First-principles data

## Y3IrPd2 (No. 65)
r²SCAN results
volume per atom: 20.9 Å³/atom

## tetragonal CsPb2Br5 (I4/mcm)
r2SCAN+rVV10 results
volume per atom: 33.5 Å³/atom

## W3Ni3C (No. 227)
r²SCAN results
volume per atom: 11.9 Å³/atom

## LaPt3Al6 (No. 11)
r²SCAN results
volume per atom: 18.2 Å³/atom

## K3CeSb2Te6 (C2/m)
r2SCAN+rVV10 results
volume per atom: 36.1 Å³/atom

## Ba2InUO6 (No. 87)
r2SCAN+U results
volume per atom: 15.8 Å³/atom

## cubic Mn2RhSn
r²SCAN results
volume per atom: 15.8 Å³/atom

## Sr3Rh8B6 (Fmmm)
r²SCAN results
volume per atom: 14.0 Å³/atom
experiment: volume 13.92 Å³/atom (diffraction)

## MgPdPtIn (F-43m)
r²SCAN results
volume per atom: 16.6 Å³/atom

## Cs4RbCuO2Se (No. 123)
r2SCAN+rVV10 results
volume per atom: 34.2 Å³/atom

## Ca2MgIr3Si4 (P-4m2)
r²SCAN results
volume per atom: 17.4 Å³/atom

## Fe6OF11 (No. 8)
r2SCAN+U results
volume per atom: 12.0 Å³/atom